{"formula": "Pt₄In₃Ge", "sg": "I4/mmm", "xc": "DFT (PBEsol)", "volume [Å³/atom]": 17.1}
{"formula": "C₆H₈N₈Se₈", "sg": "C2/m", "case": "under 3 GPa pressure", "xc": "DFT-LDA", "density of states within about 0.4 eV of the Fermi level [states/eV per atom]": 0.139}
{"formula": "NaMoIn₂F₆", "sg": "Fm-3m", "xc": "DFT (PBEsol)", "net magnetic moment [μB/atom]": 0.30}
{"formula": "K2NiF4-type Ba₂ZrO₄", "case": "uniaxial strain ε = +1% along [001]", "xc": "rigid-ion Morse (force field)", "volume [Å³/atom]": 17.2, "measured": "unstrained Ba2ZrO4 (I4/mmm): volume 17.16 Å³/atom (diffraction)"}
{"formula": "CdHgS₂", "sg": "P2₁/m", "xc": "r2SCAN+rVV10", "formation energy [eV/atom]": -0.44}
{"formula": "Cu₄In₄Se₇S", "sg": "Imm2", "case": "uniaxial strain ε = -3.6% along [010]", "xc": "PET-OMAD-S (machine-learned potential)", "energy relative to the unstrained cell [meV/atom]": 6.183, "uniaxial stress, positive in tension [GPa]": -2.300}
{"formula": "CrIr5", "sg": "Cmmm", "case": "spins up-up-down", "xc": "MS-PBEl", "remark": "doubtful", "energy relative to the parallel start [meV per Cr atom]": 79.31}
{"formula": "La₃Cr₂N₆", "sg": "I4/mmm", "case": "ferromagnetic", "xc": "DFT (PBEsol)", "density of states within about 0.4 eV of the Fermi level [states/eV per atom]": 0.569, "spin polarisation near the Fermi level [%]": 27.91, "largest spin moment on one atom [μB]": 0.441}
{"formula": "CdSn5O6", "case": "sheet", "xc": "r2SCAN+rVV10", "remark": "doubtful", "ionization energy [eV]": 5.04}
{"formula": "CaAu4In2Sn", "sg": "R-3m", "xc": "SOGGA", "formation energy [eV/atom]": -0.32}
{"formula": "CaBi₂O₆", "sg": "P-31m", "xc": "TM", "mean electron effective mass [m_e]": 0.34}
{"formula": "Ru₉Al", "sg": "P-6m2", "xc": "SevenNet-0 (machine-learned potential)", "elastic constant C44 [GPa]": 24.68, "Poisson's ratio (Hill average)": 0.445, "longitudinal speed of sound in a polycrystal [km/s]": 5.271, "transverse speed of sound in a polycrystal [km/s]": 1.662, "elastic Debye temperature [K]": 233.7}
{"formula": "Sc₃IrZn₂", "sg": "I4/mmm", "case": "ordered I4/mmm structure with 56% unlike-atom pairs", "xc": "DFT (PBEsol)", "computed band gap [eV]": 0.00}
{"formula": "FeIr2Ga3", "sg": "P4/mmm", "case": "on the lattice of FeCo2Ga3", "xc": "WC", "density of states within about 0.2 eV of the Fermi level [states/eV per atom]": 0.270}
{"formula": "YCo", "sg": "P63/mmc", "xc": "DFT (PBEsol)", "volume [Å³/atom]": 19.6}
{"formula": "TiSi3O8", "sg": "P2/m", "case": "+1.5% biaxial strain in the (001) plane", "xc": "revTPSS", "remark": "doubtful", "mean electron effective mass [m_e]": 1.10}